Simulation summary

Q: What does DFT (PBEsol) give for Ba2Ag4SnAs3 (space group P-4m2) (remark: doubtful)?
A: The DOS near EF (about ±0.4 eV) is 0.336 states/eV per atom.

Q: What does r²SCAN+SOC give for a Sc_{As} center in Ag3AsO4 (silver orthoarsenate) (space group P-43n) (1 of 4 replaced)?
A: The DOS near EF (about ±0.4 eV) is 0.396 states/eV per atom.

Task: estimate the HSEsol+SOC result for Sr2Au2Bi (space group P4/mbm).
Answer: DOS near EF (about ±0.4 eV) 0.422 states/eV per atom

Q: What does r²SCAN+SOC give for Hf3SSe3Te2 (space group P3m1)?
A: The DOS near EF (about ±0.4 eV) is 0.172 states/eV per atom.

Task: estimate the TASK result for a W_{Se}⁰ center (site 1 of 7) in TaW3SSe7 (space group Cm) (calculated in a cell of 24 atoms).
Answer: DOS near EF (about ±0.4 eV) 0.373 states/eV per atom

Q: What does DFT (PBEsol) give for a v_{Cu}⁰ center (site 6 of 8) in RuCu8Al3 (space group P3m1) (calculated in a cell of 36 atoms)?
A: The DOS near EF (about ±0.4 eV) is 0.390 states/eV per atom.

Q: What does HSE06 hybrid DFT give for Nb2C (niobium subcarbide) (space group P-3m1)?
A: The DOS near EF (about ±0.4 eV) is 0.286 states/eV per atom.

Q: What does r²SCAN+SOC give for a v_{Ag}⁰ center (site 3 of 6) in Ag15In4Bi (space group P4/mmm) (calculated in a cell of 40 atoms)?
A: The DOS near EF (about ±0.4 eV) is 0.306 states/eV per atom.

Task: estimate the optPBE-vdW result for a Lu_{Sc} center in LaSc2Zn (space group P4/mmm) (1 of 16 replaced).
Answer: DOS near EF (about ±0.4 eV) 1.296 states/eV per atom

Task: estimate the r2SCAN meta-GGA result for a La_{i}⁰ center in MgLa2Ge2 (space group P4/mbm) (calculated in a cell of 30 atoms).
Answer: DOS near EF (about ±0.4 eV) 0.407 states/eV per atom

Task: estimate the r2SCAN meta-GGA result for a Zn_{Pd}⁰ center in Pd2NiZn (space group P4/mmm) (calculated in a cell of 32 atoms).
Answer: DOS near EF (about ±0.4 eV) 0.823 states/eV per atom

Q: What does r²SCAN+rVV10 give for a Co_{Cu} center in LaCu2Zn2 (space group I4/mmm) (1 of 10 replaced)?
A: The DOS near EF (about ±0.4 eV) is 0.617 states/eV per atom.

Q: What does DFT-LDA give for L12 FePt3 (space group Pm-3m)?
A: The DOS near EF (about ±0.4 eV) is 1.131 states/eV per atom, the near-EF spin polarization is -39.05 %, the largest atomic spin magnetic moment is 3.104 μ_B, the E_MCA (positive: easy axis, negative: easy plane) is 0.000 meV atom⁻¹, the uniaxial magnetocrystalline anisotropy constant Ku (positive for easy axis) is 0.000 MJ/m³ and the orbital moment m_orb of the most strongly magnetic element is 0.078 μ_B.
When it is measured, the ordered moment is 3.3 μB (for Fe, neutron diffraction). When FePt3 (chemically disordered, Fm-3m) is measured, the magnetic anisotropy constant is 0.006 MJ/m³ (film, uniaxial Ku, disordered by ion irradiation).

Task: estimate the DFT (PBEsol) result for a Ti_{Ru}⁰ center (site 2 of 2) in TiRu3O8 (space group P2/m) (calculated in a cell of 48 atoms).
Answer: DOS near EF (about ±0.4 eV) 0.641 states/eV per atom

Q: What does DFT (PBEsol) give for a neutral Sn-on-Rh antisite (site 3 of 3) in Rh4Sn5 (space group Fmmm) (36-atom cell)?
A: The DOS near EF (about ±0.4 eV) is 0.390 states/eV per atom.

Q: What does DFT (PBEsol) give for Al3BN2P2 (space group P3m1)?
A: The DOS near EF (about ±0.4 eV) is 0.105 states/eV per atom.